Simulation summary

At the GGA-PBEsol level, InTaO4 in #12 (uniaxial strain ∥ [010]: +0.75%) shows an E_strained − E_unstrained of 0.550 meV atom⁻¹ and an axial stress under uniaxial loading (tensile positive) of 1.645 GPa.
According to PET-OMAD-S+D3(BJ) (machine-learned potential), Al2Te5 in Cmc21 (+1% biaxial strain in the (001) plane) (remark: without LO-TO splitting) has a highest optical phonon frequency at Γ of 372 cm-1.
At the HSE06 level, Li5PS in #123 shows a calculated direct gap Eg,dir of 2.860 eV.
At the GGA-PBEsol level, wurtzite BeSe in #186 (shear strain of +4.5% between the [1-100] and [11-20] directions) shows an E_strained − E_unstrained of 5.751 meV atom⁻¹ and a shearing stress of 2.408 GPa.
At the OFR2 level, ordered Mg0.4Zn0.6S0.6Te0.4 in #160 (remark: doubtful: it includes the strain energy of another functional's geometry) shows an enthalpy of formation of -0.86 eV per atom.
According to HSE06+BSE, GaAl2N3 in #119 has a n_BSE(589 nm) of 2.308. In experiments on GaAl2N3 (alloy, P63mc), the refractive index is 2.211 (film, along c, prism coupling at 632.8 nm).
At the r²SCAN level, ordered CuGe0.5Si0.5As2 in #121 (remark: without LO-TO splitting) shows a highest optical phonon frequency at Γ of 409 cm-1.
At the PET-OMAD-S (machine-learned potential) level, Ta8Al in #139 shows a volume per atom of 17.5 A^3/atom.
At the GGA-PBEsol level, ordered Cs0.5K0.5HS in #6 shows a frequency of the highest optical mode at Γ in the computed cell of 2564 cm-1 and an enthalpy of mixing ΔH_mix from the R3m end members KHS and CsHS of 22.12 meV atom⁻¹.
According to r2SCAN+D3(BJ)-ATM, Rh2PdZn3 in #123 ((100) in-plane biaxial strain of -0.5%) has a mean density of states in a window of roughly ±0.2 eV centred on EF of 0.359 states/eV per atom, an E_strained − E_unstrained of 0.456 meV atom⁻¹ and a mean in-plane normal stress in the tension-positive convention of -1.084 GPa.
According to HSE06, Zr2Ti2GeSi in P4mm has a volume per atom of 17.7 A^3/atom.
At the r²SCAN level, CuAl2-type FeGe2 (pressure: 6 GPa) shows a relative volume change of -5.150 %.